Calculated properties

formula, symmetry, system, method, volume [Å³/atom], measured
PbZn2I6 (lead zinc iodide), R3m, -, LDA, 32, -
HfWN2 (hafnium tungsten nitride), P-3m1, -, PBEsol, 11, -
In2NAs, R3m, (0001) in-plane biaxial strain of -1%, PBE, 22, -
Ba2VFeO5 (barium vanadium iron oxide), Cc, -, PBE+U, 15, -
CsKPb2Br6 (cesium potassium lead bromide), P4/mmm, -, PBEsol, 40, -
Hf2ZrTiO8 (hafnium zirconium titanium oxide), Pmm2, (001) in-plane biaxial strain of +2%, MACE-MPA-0 (machine-learned potential), 21, -
Ruddlesden-Popper Sr2TiO4, I4/mmm, at 4 GPa, PBE, 13, Sr2TiO4 (I4/mmm) at ambient pressure: volume = 13.58 Å³/atom (diffraction)
Zr2HfGeO8, Pmm2, -, PBEsol, 11, -
TaCo2 intermetallic, Fd-3m, -, SevenNet-0 (machine-learned potential), 13, volume = 12.59 Å³/atom (diffraction)
HgZnS2, P3m1, -, Stillinger-Weber (force field), 22, -
Cu3Sc2AlO6 (copper scandium aluminum oxide), C2/m, -, SevenNet-0 (machine-learned potential), 12, -
Ga4Te2SeS, P3m1, -, PBEsol+D3(BJ), 25, -
ordered Hf0.25Ti0.75Si, P2_1/m, -1.5% strain applied along the [100] axis, r2SCAN, 15, -
ordered Ta0.5Nb0.5C, P-6, +1.5% strain applied along the [0001] axis, PET-OMat-S (machine-learned potential), 12, -
Cs3TiF7 (cesium titanium fluoride), P4/mbm, (001) in-plane biaxial strain of -1.2%, PBE, 21, unstrained Cs3TiF7 (P4/mbm): volume = 20.60 Å³/atom (diffraction)
PtSeS, P3m1, (0001) in-plane biaxial strain of +3%, rev-vdW-DF2, 19, -
InBSb2, R3m, at 3 GPa, r2SCAN, 25, -
CuPt-ordered In0.5Ga0.5Sb, -, (0001) in-plane biaxial strain of -0.8%, PET-MAD-S 1.6 (machine-learned potential), 32, -
Ge9Si, I-4m2, -2.4% biaxial strain in the (001) plane, Tersoff (force field), 22, -
TiTaGe2Si2, F222, +1.6% biaxial strain in the (001) plane, MACE-MPA-0 (machine-learned potential), 16, -
Ca2CoGaO5 (calcium cobalt gallium oxide), Ima2, -, PBE+U, 12, -
ZnAu2SiS4, I-42m, -, WC, 20, -
GaYN2 (gallium yttrium nitride), P3m1, -, PBE, 15, -
ordered Ga0.5Al0.5P, P3m1, (11-20) in-plane biaxial strain of +1.2%, PBE, 21, -
L12 PtFe3, Pm-3m, (001) in-plane biaxial strain of -2.4%, MEAM (force field), 12, unstrained PtFe3 (Pm-3m): volume = 14.49 Å³/atom (diffraction)
Mn6NaZnN2 (manganese sodium zinc nitride), P4/mmm, -, SevenNet-0 (machine-learned potential), 12, -
Ca3GeS, Imma, -, PET-OMat-S+D3(BJ) (machine-learned potential), 28, -
SnO2 (tin dioxide), P6_222, -, MACE-MPA-0 (machine-learned potential), 23, SnO2 (P42/mnm): volume = 11.97 Å³/atom (diffraction)
HfTi2C3, I4/mmm, -, r2SCAN, 11, -
HfNb4N5 (hafnium niobium nitride), I4/mmm, pressure: 12 GPa, PBE, 11, -
TaNb2N3 (tantalum niobium nitride), Immm, -, PET-MAD-S 1.6 (machine-learned potential), 11, -
Ta2NbMoC4 (tantalum niobium molybdenum carbide), Cm, (001) in-plane biaxial strain of +1.6%, PBE, 11, -